Simulation summary

Task: estimate the GGA-PBE result for BiGa2N3 in Cm.
Answer: average volume per atom 14.5 Å^3/atom

Q: What does GGA-PBEsol give for AlB2-type YB2 in P6/mmm?
A: The average volume per atom is 11.8 Å^3/atom.
As measured, it has a volume of 11.98 Å³/atom (diffraction).

Q: What does GGA-PBEsol give for CoNiCu in Cm (-3% uniaxial strain along [010])?
A: The average volume per atom is 10.6 Å^3/atom.

Task: estimate the SevenNet-l3i5+D3(BJ) (machine-learned potential) result for beta-Sn3N4 in P63/m (-0.75% uniaxial strain along [0001]).
Answer: average volume per atom 17.0 Å^3/atom

Q: What does GGA-PBE give for Al3Sb2Bi in I-4m2?
A: The average volume per atom is 31.2 Å^3/atom.

Q: What does PET-MAD-S 1.6+D3(BJ) (machine-learned potential) give for ordered In0.5Ga0.5S0.25Se0.75 in P3m1, trigonal (at 2 GPa)?
A: The average volume per atom is 24.6 Å^3/atom.

Q: What does WC give for face-centered cubic Al?
A: The average volume per atom is 16.1 Å^3/atom.
In experiments on it, the volume is 16.41 Å³/atom (diffraction).

Task: estimate the MACE-MPA-0 (machine-learned potential) result for Mn2Si5 in P4/mmm, tetragonal.
Answer: average volume per atom 13.6 Å^3/atom

Task: estimate the GGA-PBE result for YNbO4 in P-4m2, tetragonal.
Answer: average volume per atom 11.7 Å^3/atom
In experiments on YNbO4 (C2/c), the volume is 12.36 Å³/atom (diffraction).

Task: estimate the vdW-DF-cx result for TlGaBi2 in P-4m2 (remark: doubtful).
Answer: average volume per atom 29.0 Å^3/atom

Q: What does r2SCAN meta-GGA give for TiWC2 in P4/mmm?
A: The average volume per atom is 10.2 Å^3/atom.

Task: estimate the GGA-PBE result for SrLi4CTe in R3m, rhombohedral.
Answer: average volume per atom 18.1 Å^3/atom

Q: What does GGA-PBEsol give for Sn3Al in P4/mmm, tetragonal?
A: The average volume per atom is 23.9 Å^3/atom.

Task: estimate the r2SCAN meta-GGA result for GaBP2 in R3m, rhombohedral (+1% biaxial strain in the (0001) plane).
Answer: average volume per atom 16.3 Å^3/atom

Task: estimate the GGA-PBE result for ordered Ga1.5In0.5O3 in R3, rhombohedral.
Answer: average volume per atom 10.8 Å^3/atom

Task: estimate the GGA-PBEsol result for Ga2AlN3 in I-4m2, tetragonal.
Answer: average volume per atom 11.1 Å^3/atom

Task: estimate the SCAN result for cubic CsGeBr3.
Answer: average volume per atom 33.6 Å^3/atom

Task: estimate the CHGNet 0.3.0 (machine-learned potential) result for Bi2RuFeO6 in R3, rhombohedral.
Answer: average volume per atom 13.1 Å^3/atom

Task: estimate the GGA-PBEsol result for Mn3Cu3CdAl5 in P4mm, tetragonal.
Answer: average volume per atom 13.2 Å^3/atom

Task: estimate the CHGNet 0.3.0 (machine-learned potential) result for HfIn in Pm-3m.
Answer: average volume per atom 21.6 Å^3/atom

Task: estimate the SevenNet-0 (machine-learned potential) result for SrZnSn2O6 in P4/mmm, tetragonal.
Answer: average volume per atom 13.5 Å^3/atom

Task: estimate the PET-OMat-S (machine-learned potential) result for Rh3Cu in Pmmm.
Answer: average volume per atom 13.6 Å^3/atom

Q: What does PET-MAD-S 1.6 (machine-learned potential) give for Ge3Hf3N8 in Imm2, orthorhombic?
A: The average volume per atom is 11.8 Å^3/atom.

Q: What does PET-OMat-S (machine-learned potential) give for NaTiSSe in Pmm2, orthorhombic (+1% biaxial strain in the (001) plane)?
A: The average volume per atom is 27.3 Å^3/atom.